DFT results

| crystal | space group | system | theory | result | experiment |
|---|---|---|---|---|---|
| Fe9 Ge5 Y4 | No. 160 | - | GGA-PBE | lattice parameter a 5.220 angstrom; lattice parameter c 35.72 angstrom | - |
| Mg2CdZnSe4 | Pm | +2% uniaxial strain along [100] | GGA-PBE | lattice parameter a 7.050 angstrom; lattice constant b 4.205 angstrom; lattice parameter c 7.282 angstrom; density 4.172 g/cc; mean distance to the closest neighbouring atom 2.560 angstrom; min. Se–1NN distance 2.508 angstrom | - |
| NaZnF3 | Pnma | +1.5% biaxial strain in the (001) plane | r²SCAN | lattice parameter a 5.677 angstrom; lattice constant b 7.822 angstrom; lattice parameter c 5.280 angstrom; density 4.119 g/cc; mean distance to the closest neighbouring atom 2.080 angstrom; min. Na–1NN distance 2.265 angstrom | NaZnF3 (Pnma): a = 5.579, b = 7.765, c = 5.409 Å (293 K, diffraction, on the paper's own axes) |
| Rb2PdTe2 | Immm | -1.5% biaxial strain in the (001) plane | LDA | lattice parameter a 3.906 angstrom; lattice constant b 7.716 angstrom; lattice parameter c 10.54 angstrom; density 5.570 g/cc; mean distance to the closest neighbouring atom 2.988 angstrom; min. Pd–1NN distance 2.598 angstrom | - |
| fluorite ceric oxide | - | - | GGA-PBE | lattice parameter a 5.470 angstrom; density 6.984 g/cc; mean distance to the closest neighbouring atom 2.369 angstrom; min. O–1NN distance 2.369 angstrom; maximum first-shell bond length around oxygen 2.369 angstrom | a = 5.412 Å (fluorite, powder, calcined at 900 °C, XRD), density = 7.3 g/cm³ (given as specific gravity) |
| NaCl-type yttrium(III) phosphide | - | - | GGA-PBE | lattice parameter a 5.669 angstrom; density 4.372 g/cc; mean distance to the closest neighbouring atom 2.834 angstrom | a = 5.661 Å (NaCl type), density = 4.388 g/cm³ (X-ray) |
| Al3 As1 P2 | No. 156 | -1% uniaxial strain along [0001] | GGA-PBE | lattice parameter a 3.945 angstrom; lattice parameter c 19.22 angstrom; density 2.792 g/cc; mean distance to the closest neighbouring atom 2.397 angstrom; min. P–1NN distance 2.381 angstrom; maximum first-shell bond length around phosphorus 2.401 angstrom | - |
| Ni8GeSi3 | Imm2 | at 6 GPa | GGA-PBEsol | lattice parameter a 3.866 angstrom; lattice constant b 9.776 angstrom; lattice parameter c 6.702 angstrom; density 8.214 g/cc; mean distance to the closest neighbouring atom 2.292 angstrom; min. Ni–1NN distance 2.204 angstrom | - |
| PtNiGeSi | Pmn21 | - | GGA-PBEsol | lattice parameter a 3.495 angstrom; lattice constant b 5.514 angstrom; lattice parameter c 5.848 angstrom; density 10.45 g/cc; mean distance to the closest neighbouring atom 2.399 angstrom; min. Ni–1NN distance 2.370 angstrom | - |
| stannite CZGeSe | - | at 4 GPa | GGA-PBE | lattice parameter a 5.549 angstrom; lattice parameter c 11.10 angstrom; density 5.647 g/cc; mean distance to the closest neighbouring atom 2.387 angstrom; min. Zn–1NN distance 2.459 angstrom; maximum first-shell bond length around zinc 2.459 angstrom | Cu2ZnGeSe4 (I-42m) at ambient pressure: a = 5.606 Å (reported as stannite, Cu/Zn disorder likely, X-ray diffraction); Cu2ZnGeSe4 (stannite, I-42m) at ambient pressure: density = 5.48 g/cm³ (pycnometry) |
| ordered Mg0.75Zn0.25O | No. 166 | - | GGA-PBEsol | lattice parameter a 2.993 angstrom; lattice parameter c 29.24 angstrom; density 4.442 g/cc; mean distance to the closest neighbouring atom 2.107 angstrom; smallest separation between any zinc atom and another atom 2.136 angstrom | - |
| Bi1 K1 Nb2 O6 | No. 123 | at 2.5 GPa | GGA-PBE | lattice parameter a 4.018 angstrom; lattice parameter c 8.119 angstrom; density 6.713 g/cc; mean distance to the closest neighbouring atom 2.174 angstrom; min. Bi–1NN distance 2.836 angstrom; maximum first-shell bond length around bismuth 2.841 angstrom | - |